| Formula | Symmetry | System | Method | Remark | Result | experiment |
|---|---|---|---|---|---|---|
| GaAlSb2 | P63mc, No. 186 | - | r2SCAN+D3(BJ) | - | mean atomic volume 27.6 Å3/atom | - |
| BeCu2GeS4 | Ama2, No. 40 | - | hybrid DFT (HSE06) | - | mean atomic volume 17.4 Å3/atom | - |
| ZrO2 | P42/nmc | - | DSH | - | calculated bandgap 6.57 eV | band gap = 5.8 eV (tetragonal) |
| Ge2SeTe | - | nanosheet, uniaxially strained by +3% along a shortest lattice vector, transverse dimensions unchanged | DFT (LDA) | doubtful | valence band maximum below the vacuum level 4.64 eV | - |
| BiOF (bismuth oxide fluoride) | R-3m, No. 166 | - | DFT (r2SCAN) | - | calculated bandgap 3.43 eV | BiOF (matlockite (PbFCl) type, P4/nmm): band gap = 3.6 eV |
| Rb2NbBr6 | Fm-3m, No. 225 | - | PBEsol+DMFT | - | calculated bandgap 0.00 eV | - |
| Sr4PBiS | I4mm | at 3 GPa | v2-sregTM | - | orientationally averaged effective hole mass (harmonic average) 0.529 m₀ | - |
| TiTa2Mo | F-43m, No. 216 | - | DFT (PBEsol) | - | bulk elastic modulus 197 GPa | - |
| Mg2Cd2Zn3S7 | Cm | - | TPSS | - | calculated direct gap Eg,dir 2.197 eV | - |
| Hg2BiSbO6 | R-3, No. 148 | - | DFT (r2SCAN) | - | calculated direct gap Eg,dir 2.304 eV | - |
| AgAu3Hg4S4 | P-1, No. 2 | +1.5% isotropic strain within the (100) plane | hybrid DFT (HSE06) | - | cell parameter a 6.527 Å; lattice parameter b 7.149 Å; lattice parameter c 7.717 Å; volumetric mass density 8.449 g/cc; mean distance to the closest neighbouring atom 2.361 Å; shortest Hg–neighbor distance in the first coordination shell 2.425 Å | - |
| In2ZrBr6 | R-3, No. 148 | - | r2SCAN+rVV10 | - | ΔEf -1.45 eV atom⁻¹ | - |
| CH3F | P21/c | - | r2SCAN+D3(BJ) | - | calculated bandgap 7.73 eV | - |
| GaBiSe2Te | P3m1 | +1.6% biaxial strain in the (0001) plane | DFT (LDA) | - | electronic density of states near the Fermi level (within about 0.2 eV) 0.109 states/eV per atom; E_strained − E_unstrained 3.606 meV atom⁻¹; average of the two in-plane principal stresses (tension taken as positive) 1.431 GPa | - |
| Cu2NiSn | R3m | - | DFT (PBEsol) | - | ΔEf -0.02 eV atom⁻¹ | Cu2NiSn (alloy, Fm-3m): formation enthalpy = -56.39 kJ/mol (298 K, tin solution drop calorimetry) |
| Cs3RbSe2 | I-42d, No. 122 | - | hybrid DFT (HSE06) | - | ΔE vs. P-4m2 order -1.046 meV atom⁻¹ | - |
| BaMgCu2P2 | P-3m1 | +3% biaxial strain in the (10-10) plane | hybrid DFT (HSE06) | - | calculated bandgap 0.00 eV | - |
| Sb2O3 | P63mc | at 8 GPa | DFT (PBEsol) | - | orientationally averaged effective hole mass (harmonic average) 0.732 m₀ | - |
| TaV2 | Cmmm, No. 65 | - | DFT (PBEsol) | - | electronic density of states near the Fermi level (within about 0.2 eV) 1.588 states/eV per atom | - |
| MgCdHg2S4 | R3m, No. 160 | - | DFT (PBEsol) | doubtful: the gap is so narrow that the bands may be inverted | average electron effective mass 0.05 m₀ | - |
| Ga4In4As6BiSb | Pm, No. 6 | - | rSCAN | - | electronic density of states near the Fermi level (within about 0.4 eV) 0.076 states/eV per atom | - |
| K4Cd4As2BiSb | I4mm, No. 107 | -1.2% isotropic strain within the (110) plane | HSEsol | - | calculated direct gap Eg,dir 0.488 eV | - |
| In2CoSn | P63/mmc | - | SevenNet-l3i5 (machine-learned potential) | - | elastic stiffness constant C11 73.61 GPa; elastic stiffness constant C12 126.7 GPa; elastic stiffness constant C13 72.24 GPa; elastic stiffness constant C33 92.23 GPa; elastic stiffness constant C44 5.71 GPa | - |
| ZnTe (zinc telluride) | P6422, No. 181 | -3.6% isotropic strain within the (11-20) plane | WC | - | mean atomic volume 24.8 Å3/atom | unstrained ZnTe (F-43m): volume = 28.22 Å³/atom (diffraction) |
| Nb3TiSi2Sn2 | P-3m1 | P-3m1 order with 5% unlike pairs | optB88-vdW | - | electronic density of states near the Fermi level (within about 0.4 eV) 0.518 states/eV per atom | - |
| Nb2TaMo6 | C2/m, No. 12 | - | hybrid DFT (HSE06) | - | electronic density of states near the Fermi level (within about 0.2 eV) 0.375 states/eV per atom | - |
| Cr3Fe3Ga2 | Pmmm | - | DFT (r2SCAN) | doubtful | reflectivity at 589 nm 54.67 %; n at 589 nm 3.919; imaginary part of the refractive index at 589 nm 3.223; n at 193 nm 1.480; imaginary part of the refractive index at 193 nm 2.055 | - |
| ZrTi3B2 | P-1, No. 2 | -1.5% isotropic strain within the (100) plane | hybrid DFT (HSE06) | - | mean atomic volume 13.5 Å3/atom | - |
| Co3In2 | P4/mmm | - | DFT (r2SCAN) | - | mean atomic volume 14.3 Å3/atom | - |
| Zn10SeSTe8 | C222, No. 21 | - | hybrid DFT (HSE06) | - | calculated direct gap Eg,dir 2.171 eV | - |
| Y3ZrIr2Rh2 | P4mm, No. 99 | - | DFT (PBEsol) | - | mean atomic volume 18.9 Å3/atom | - |
| Ga5P4As | R-3m, No. 166 | - | DFT (r2SCAN) | - | electronic density of states near the Fermi level (within about 0.2 eV) 0.458 states/eV per atom | - |